Calculated properties

When the (11-20) facet of Co2AgAl4 (R-3m) (4.2 Å thick layer) is calculated with DFT (r2SCAN), the net spin moment is 0.47 μB per atom.

We ran HSE03 on HfMn5O6 (P-6) (remark: not the ground state) and found that its net spin moment is 1.93 μB per atom.

We ran DFT-PBEsol on the (001) facet of CoGaGe (P4/nmm) (10.9 Å thick layer) and found that its net spin moment is 0.16 μB per atom.

We ran DFT-PBEsol on Mn3B2 (P4/mbm) and found that its net spin moment is 0.75 μB per atom.

When the (11-20) facet of FeCo4Ni2 (R3m) (6.1 Å thick layer) is calculated with DFT (r2SCAN), the net spin moment is 1.71 μB per atom.

When K3ReH6 (Fm-3m) is calculated with TASK, the net spin moment is 0.20 μB per atom.

When the (101) facet of Fe6Co (I4/mmm) (8.3 Å thick layer) is calculated with DFT-PBEsol, the net spin moment is 2.47 μB per atom.

When VAl5 (P6_322) is calculated with DFT-PBEsol, the net spin moment is 0.05 μB per atom.

When the (001) facet of FeSbSe (P2_1/c) (11.3 Å thick layer) is calculated with DFT-PBEsol, the net spin moment is 0.08 μB per atom.

When the (101) facet of rutile VO2 (P4_2/mnm) (7.2 Å thick layer) is calculated with HSEsol, the net spin moment is 0.33 μB per atom.

When the (100) facet of DyCuSb2 (P4/nmm) (4.3 Å thick layer) is calculated with DFT-PBEsol, the net spin moment is 1.12 μB per atom.

When MnNiS4 (C2/m) is calculated with r2SCAN+rVV10, the net spin moment is 0.47 μB per atom.

When the (001) facet of Gd2S3 (Pnma) (22.6 Å thick layer) is calculated with DFT (r2SCAN), the net spin moment is 2.80 μB per atom.

When the (110) facet of Fe3Co2Ni3 (P4mm) (3.4 Å thick layer) is calculated with hybrid DFT (HSE06), the net spin moment is 2.06 μB per atom.

We ran mBEEF on TiInAl2N4 (Pm) and found that its net spin moment is 0.11 μB per atom.

We ran hybrid DFT (HSE06) on a slab model of the (001) surface of ZrTiSn (~8 Å thick, indexed on the ordered crystal's axes, outermost Sn replaced by Ga) and found that its net spin moment is 0.51 μB per atom.

When PdNi3 (C2/m) is calculated with DFT (r2SCAN), the net spin moment is 0.67 μB per atom. When Ni0.75Pd0.25 (alloy, Fm-3m) is measured, the saturation moment per atom is 0.59 μB.

When the (100) facet of YbFe2Ge2 (I4/mmm) (3.9 Å thick layer) is calculated with HISS (remark: doubtful: the result may owe much to the strain of another method's geometry), the net spin moment is 0.82 μB per atom.

We ran DFT-PBEsol on Y2MnAsO8 (I-4m2) and found that its net spin moment is 0.17 μB per atom.

When the (100) surface of CaMnAsH (P4/nmm) (5.7 Å film) is calculated with DFT (r2SCAN), the net spin moment is 0.96 μB per atom.

We ran MVS on the (010) facet of fergusonite SmNbO4 (5.5 Å thick layer) and found that its net spin moment is 0.83 μB per atom.

When the (001) surface of Pb2RuBiO6 (P21/c) (16.6 Å film) is calculated with hybrid DFT (HSE06) (remark: not the ground state), the net spin moment is 0.30 μB per atom.

When the (11-20) facet of NaFeO6I (P312) (7.5 Å thick layer) is calculated with PBEsol+U, the net spin moment is 0.44 μB per atom.

When UNi2P2 (I4/mmm) is calculated with PBEsol+SOC, the net spin moment is 0.23 μB per atom.

When the (10-10) facet of Mn6Ge2P (P-62m) (21.9 Å thick layer) is calculated with hybrid DFT (HSE06), the net spin moment is 2.26 μB per atom.

We ran DFT (LDA) on the (110) facet of U2PtC2 (I4/mmm) (7.4 Å thick layer) and found that its net spin moment is 0.54 μB per atom.

When a slab model of the (110) surface of InMnI3 (~8 Å thick, indexed on the ordered crystal's axes, outermost I replaced by Br) is calculated with HSE12, the net spin moment is 1.00 μB per atom.

When Fe4Pd3Ni (C2/m) is calculated with hybrid DFT (HSE06), the net spin moment is 1.83 μB per atom.

When the (11-20) facet of MgLa2VO6 (R-3) (5.5 Å thick layer) is calculated with DFT (r2SCAN), the net spin moment is 0.10 μB per atom.

When a (10-10) film of Zr2NiZn3 (about 9 Å thick (on the ordered crystal's own axes)) is calculated with BEEF-vdW, the net spin moment is 0.22 μB per atom.

We ran DFT-PBEsol on the (110) facet of MnFe2Ni (P4mm) (6.9 Å thick layer) (remark: doubtful) and found that its net spin moment is 1.25 μB per atom.

We ran DFT (r2SCAN) on the (100) facet of MnFeAl2 (I-4m2) (5.4 Å thick layer) and found that its net spin moment is 1.43 μB per atom.